Calculated properties

## potassium tetrafluoromanganate(III) (KMnF4) [Fdd2]
DFT (r2SCAN) results
E_f: -2.9 eV atom⁻¹

## CsLuSe2 [P63/mmc]
DFT (r2SCAN) results
mass density: 6.18 g/cm3
E_hull (compound itself excluded from the hull): -58 meV/atom
cohesive energy: 4.46 eV atom⁻¹

## F6Rb3Y [Fm-3m]
DFT (PBE) results
average volume per atom: 23 Å^3/atom
experimental value: F6Rb3Y (I4/mmm): volume = 20.16 Å³/atom (diffraction)

## MnPd2Sc [P42/mmc]
DFT (r2SCAN) results
mass density: 7.92 g/cm3
E_hull (compound itself excluded from the hull): 34 meV/atom
cohesive energy: 4.56 eV atom⁻¹
DOS at E_F: 0.52 per eV per atom

## B5Ba2ClO9 [Cc]
DFT (r2SCAN) results
mass density: 3.76 g/cm3
E_hull (compound itself excluded from the hull): 21 meV/atom
cohesive energy: 6.49 eV atom⁻¹
experimental value: B5Ba2ClO9 (Pnn2): density = 3.75 g/cm³ (Eu-doped)

## FeF3 [Fd-3m]
PBE+U results
magnetization M: 0.0 μB per atom

## Ag2CdSe2 [P21]
r2SCAN+rVV10 results
calculated electronic band gap: 0.0 eV

## CsNiO2 [I-42d]
DFT (r2SCAN) results
mass density: 5.30 g/cm3
E_hull (compound itself excluded from the hull): 94 meV/atom
cohesive energy: 3.99 eV atom⁻¹

## Na2CaSiO4 [P21/m]
DFT (r2SCAN) results
E_f: -2.7 eV atom⁻¹

## aluminum orthophosphate (AlPO4) [P-42m]
hybrid DFT (HSE06) results
calculated smallest valence-to-conduction band separation at the same k-point: 7.57 eV

## Br5Cs3Zn [I4/mcm]
hybrid DFT (HSE06) results
calculated electronic band gap: 5.1 eV

## CFeSc [P42/mmc]
DFT (PBE) results
E_f: -0.3 eV atom⁻¹

## SmNi2Zn [Pmma]
DFT (PBE) results
remark: 4f moments left out
magnetization M: 0.0 μB per atom

## TlBiHgTe3 [Cmcm]
r2SCAN+rVV10 results
average volume per atom: 33 Å^3/atom

## GdRh3Si2 [Imma]
DFT (r2SCAN) results
mass density: 9.13 g/cm3
E_hull (compound itself excluded from the hull): -40 meV/atom
cohesive energy: 6.06 eV atom⁻¹
DOS at E_F: 0.15 per eV per atom

## Be2Co2Zr [I4/mmm]
DFT (r2SCAN) results
magnetization M: 0.0 μB per atom

## AgTe2Tm [P-421m]
HSEsol results
remark: 4f moments left out
magnetization M: 0.0 μB per atom

## BaEr6Ir2Po2 [Imm2]
DFT (r2SCAN) results
remark: 4f moments left out
maximum atomic magnetic moment μ_max: 0.14 μ_B
μ_0M_s: 0.05 T
unsigned degree of spin polarisation at E_F: 17 %

## GdBCO (gadolinium barium copper oxide)
DFT (r2SCAN) results
mass density: 7.04 g/cm3
E_hull (compound itself excluded from the hull): 5 meV/atom
cohesive energy: 5.08 eV atom⁻¹
DOS at E_F: 0.20 per eV per atom

## C2Co16Ga7Ti8 [I4/mmm]
DFT (r2SCAN) results
remark: the magnetic order is undecided
maximum atomic magnetic moment μ_max: 0.99 μ_B
μ_0M_s: 0.33 T
unsigned degree of spin polarisation at E_F: 98 %
energy change from FM to the most stable non-FM ordering: 3 meV per magnetic atom

## NiOsPa [Imma]
DFT (r2SCAN) results
magnetization M: 0.0 μB per atom

## aravaipaite (Pb3AlF9·H2O) [P-1]
G0W0 with spin-orbit coupling results
calculated electronic band gap: 7.4 eV

## cubic strontium titanium oxide
r2SCAN+U results
mass density: 5.09 g/cm3
E_hull (compound itself excluded from the hull): -47 meV/atom
experimental value: density = 5.13 g/cm³ (isometric, single crystal)

## ferroelectric LiNbO3 [R3c]
hybrid DFT (HSE06) results
average volume per atom: 11 Å^3/atom
experimental value: volume = 10.62 Å³/atom (293 K, diffraction)

## RbCuI2 [I-4m2]
hybrid DFT (HSE06) results
calculated electronic band gap: 3.1 eV

## Co3ReZr2 [P63/mmc]
DFT (r2SCAN) results
maximum atomic magnetic moment μ_max: 1.46 μ_B
μ_0M_s: 0.00 T
unsigned degree of spin polarisation at E_F: 0.0 %
energy change from FM to the most stable non-FM ordering: -33.6 meV per magnetic atom

## F3OPa [C2/m]
hybrid DFT (HSE06) results
calculated electronic band gap: 5.1 eV

## ordered Rb0.5Na0.5TaO3 [Fm-3m]
DFT (r2SCAN) results
mass density: 7.40 g/cm3
E_hull (compound itself excluded from the hull): 33 meV/atom
cohesive energy: 6.32 eV atom⁻¹

## Al2Rh3Zn [P-3m1]
DFT (r2SCAN) results
average volume per atom: 13 Å^3/atom

## B4KPt4 [I4/m]
DFT (r2SCAN) results
average volume per atom: 14 Å^3/atom

## BaCl5Mn [P4/mmm]
r2SCAN+U results
E_f: -1.8 eV atom⁻¹

## Ba2SrMoO6 [I4/m]
hybrid DFT (HSE06) results
calculated electronic band gap: 3.6 eV